DFT results

GGA-PBEsol gives monoclinic AuCuZn4 (C2/m) a volume of 13.8 Å³/atom.

Experimentally, unstrained WO3 (P21/c) has a volume of 13.22 Å³/atom (diffraction). r²SCAN predicts that beta-WO3 (Pbcn) (-0.5% uniaxial strain along [100]) (remark: doubtful: the cells may differ in a second way, such as a distortion that only some of them made, so their differences needn't come from the stated change) has a volume of 13.8 Å³/atom.

GGA-PBEsol predicts that tetragonal Sc8Si5C (I-4) has a volume of 18.0 Å³/atom.

r2SCAN+rVV10 gives rhombohedral AgNiAu3Sn (R3m) a volume of 17.8 Å³/atom.